With GGA-PBEsol, we obtain for ScHf₂NbCo₈(011̄8) in R3m (NM calculation) a surface energy per unit area of 2.73 J m-2. With r²SCAN, we obtain for Nb₄CuSi in P4/mcc a r2SCAN resistivity of a square wire of width 8 nm at room temperature, including any spin-orbit correction of 50.8 micro-ohm cm, a Drude scattering time τ at room temperature of 6.53 fs, an electrical resistivity due to phonon scattering at 77 K in the Ziman approximation, using r2SCAN with any correction for spin-orbit interaction of 11.43 micro-ohm cm, a r2SCAN plasma frequency of 3.21 eV, a temperature coefficient of the phonon-limited resistivity at room temperature (r2SCAN, with any spin-orbit correction) of 0.362 % per K and a maximum-to-minimum directional resistivity ratio from r2SCAN with any spin-orbit coupling correction of 2.27. Calculations on AuIn₃O₆ in P1̄ with ensemble Monte Carlo (on r2SCAN's valleys corrected by HSE06) yield an average electron velocity over the first 50 nm at 300 kV/cm of 1.89 10⁷ cm/s and an electron drift velocity vd at E = 300 kV/cm of 1.15 10⁷ cm/s. Calculations on NaBaBi in P6̄2m with HSE yield a calculated Eg of 0.84 eV. Calculations on TbHBr₂ in P6₃/mmc with r²SCAN yield a density ρ of 5.69 g/cm3 and an E_hull (compound itself excluded from the hull) of -52 meV per atom. In experiments on AuSe (C2/m), the volume is 23.11 Å³/atom (diffraction). Calculations on α-gold monoselenide with optB86b-vdW yield an average volume per atom of 23.6 Å³/atom. Experiment gives GeO2 (P42/mnm) a thermal conductivity of 52.9 W/(m K) (film, 1100 nm, along c, 300 K, time-domain thermoreflectance). With Boltzmann equation in r2SCAN, we obtain for cristobalite-type germania in P4₁2₁2 (temperature: 300, grain: 1) a direction-averaged lattice contribution to the thermal conductivity at room temperature from Boltzmann transport theory at the r2SCAN level of 6.59 W/(m K), a κ_lat along the lowest-conductivity axis (T = 300 K, BTE, r²SCAN) of 5.44 W/(m K), a lattice thermal conductivity anisotropy ratio κ_max/κ_min at room temperature (BTE, r2SCAN) of 1.63, a mean relative spectral width of the phonon modes at room temperature from Boltzmann transport theory at the r²SCAN level of 1.98 %, a fraction of the phonon thermal conductivity carried by interband tunneling at room temperature (r2SCAN BTE) of 5.70 % and a direction-averaged κL (r2SCAN, phonon BTE, 300 K, grain size 1 nm) of 1.09 W/(m K). With r2SCAN+rVV10, we obtain for Ca(SH)I in P6₃mc a bulk modulus B0 of 19 GPa. With r²SCAN, we obtain for Sr₂CoScAsO₃ in P4/nmm (remark: the magnetic order is undecided) a magnetization M of 0.07 μ_B/atom. Calculations on CaMn₂Bi₂ in P3̄m1 with r²SCAN yield a magnetization M of 0.00 μ_B/atom. Calculations on InTi₄N₃ in P6₃/mmc with r2SCAN with the coupling to phonons yield a Sommerfeld coefficient γ (r2SCAN, SOC-corrected where applicable) of 4.74 mJ/(mol K²). With r²SCAN, we obtain for Gd₄Te₇ in P4̄m2 (remark: the magnetic order is undecided) a magnetization M of 2.55 μ_B/atom. Calculations on AgInGeSe₄ in I4̄ with MPB, on r2SCAN with the gap of HSE06 yield a shortest wavelength with anomalous dispersion in a waveguide of 907 nm. Calculations on Ca₂BiF in P2₁/c with r²SCAN yield an elastic shear modulus of 24 GPa and a tensile modulus of 60 GPa. With r²SCAN, we obtain for the (110) surface of MgFeCo in Imma a surface energy per unit area of 1.84 J m-2. With DD-r2SCANH, we obtain for Tb₂H₄Se in R3̄m (remark: 4f levels left out) a calculated Eg of 2.24 eV. Calculations on PbGe2O6 in P-31m (temperature: 300) with HSE yield a maximum directional lattice thermal conductivity κ_lat at room temperature (BTE with HSE06 force constants) of 19.77 W/(m K), an isotopically pure mean κL at room temperature (HSE06, BTE) of 19.68 W/(m K), a proportion of heat-carrying phonon scattering due to 4-phonon interactions at room temperature (Peierls-Boltzmann equation, HSE06 hybrid functional) of 2.4 %, a cutoff MFP giving half of the total lattice thermal conductivity at room temperature by the BTE with the HSE06 hybrid functional of 95.3 nm, a κ_lat (a axis, 300 K, HSE06 BTE) of 19.77 W/(m K) and a phononic thermal conductivity κph parallel to the crystallographic b axis at room temperature from the BTE at the HSE06 level of 19.77 W/(m K). With r²SCAN, we obtain for NbSb in Cmcm an average volume per atom of 20.6 Å³/atom. Measurements on TiB (Pnma) find a resistivity of 40 μΩ cm (293 K). Calculations on TiB in Pnma with r²SCAN yield an intrinsic resistivity at 300 K of 15.8 micro-ohm cm. Calculations on Sc₂GeTe in R3̄m with HSE yield an average volume per atom of 23.3 Å³/atom. With r²SCAN, we obtain for Rb₃MnO₃ in P2₁/c a magnetization M of 0.00 μ_B/atom. With a fit to the RPA's screening (on r2SCAN's bands), we obtain for BeCdSi₂As₄ in I4̄ a reciprocal screening length of 1.22 Å⁻¹. With r²SCAN, we obtain for Mg₂Te₃O₈ in C2/c an elastic shear modulus of 35 GPa and a tensile modulus of 86 GPa. With r²SCAN, we obtain for Nb₄Co₂N in Fd3̄m a density ρ of 8.57 g/cm3, an E_hull (compound itself excluded from the hull) of -6 meV per atom, a cohesive energy of 6.24 eV per atom and a density of states at the Fermi level of 0.57 per eV per atom.